## Be2(HSO4)2(SO4) (C2)
DFT-PBE results
density: 1.96 g/cm³
energy above competing phases: 31 meV/atom
cohesive energy: 4.62 eV/atom

## monoclinic aluminium arsenite (No. 14)
hybrid DFT (HSE06) results
calculated least direct gap: 5.92 eV

## marcasite sodium hyperoxide
hybrid DFT (HSE06) results
largest atomic moment: 0.30 μB
magnetisation: 0.00 T
lead of parallel spins over the best other order: -6 meV per magnetic atom

## AgLuF4 (I41/amd)
r²SCAN+rVV10 results
volume: 13 Å³ per atom

## Cs2MoI3Br3 (Amm2)
r²SCAN+rVV10 results
formation energy: -1.1 eV per atom

## monoclinic Li2ReO3 (No. 15)
r²SCAN linear response, Monte Carlo results
Néel temperature by linear response: 561 K

## YCo9B2 (P6/mmm)
a learned potential, which relaxed it where DFT didn't results
volume, as a learned potential alone relaxes it: 11.33 Å³ per atom
formation energy, as a learned potential alone relaxes it: -0.074 eV per atom
energy above rivals, as a learned potential alone relaxes it: 162 meV per atom

## Rb3Lu(O2)3 (P63/m)
DFT (r2SCAN) results
formation energy: -1.5 eV per atom

## V2Co5Si3 (I4/m)
DFT (r2SCAN) results
density: 7.24 g/cm³
energy above competing phases: 17 meV/atom
cohesive energy: 5.15 eV/atom
states at Fermi level: 0.47 per eV per atom

## RuNF2 (C2221)
DFT (r2SCAN) results
density: 5.41 g/cm³
cohesive energy: 4.28 eV/atom

## rhombohedral NiMn(CO3)2 (No. 148)
r²SCAN+U results
formation energy: -1.7 eV per atom

## tetragonal Cs2NbSF5 (No. 107)
r²SCANh results
formation energy: -3.0 eV per atom

## trigonal HfSn2O6 (No. 162)
DFT (r2SCAN) results
magnetic moment: 0.0 μB per atom

## cubic Li2EuSn (No. 225)
DFT (r2SCAN) results
shear modulus: 28 GPa
Young's modulus: 67 GPa

## orthorhombic RbK2GaBi2 (No. 72)
r²SCAN+rVV10 results
formation energy: -0.4 eV per atom

## tetragonal chromium(IV) fluoride (No. 109)
DFT (r2SCAN) results
density: 3.56 g/cm³
energy above competing phases: 11 meV/atom
cohesive energy: 4.09 eV/atom
experiment: CrF4 (amorphous): density 2.89 g/cm³

## monoclinic CrAs2O7 (No. 4)
DFT (r2SCAN) results
formation energy: -1.5 eV per atom

## Sc2InCl3F4 (Immm)
r²SCAN+rVV10 results
formation energy: -3.1 eV per atom

## AgMoO2F4 (P-1)
hybrid DFT (HSE06) results
calculated band gap: 2.5 eV

## rhombohedral AlCr(BO3)2 (No. 148), double counting: following, kelvin: 600
PBEsol+DMFT at 600 K results
mean lasting moment of the Cr atoms by DMFT: 3.0 μB

## rhombohedral BiAu3Br6 (No. 148)
r²SCAN+D4 results
magnetic moment: 0.0 μB per atom

## ReO3-type ferric fluoride (No. 221)
r²SCAN+U results
volume: 14 Å³ per atom
experiment: FeF3 (R-3c): volume 12.98 Å³/atom (diffraction)

## monoclinic AgBiO2 (No. 12)
DFT (r2SCAN) results
magnetic moment: 0.0 μB per atom

## tetragonal potassium hexabromoiridate
DFT (r2SCAN) results
spin polarisation of a current along its best direction: 0.0 %
largest altermagnetic splitting: 0.00 eV
mean altermagnetic splitting: 0.000 eV
lead of the best altermagnetic order over the best other: -23.1 meV per magnetic atom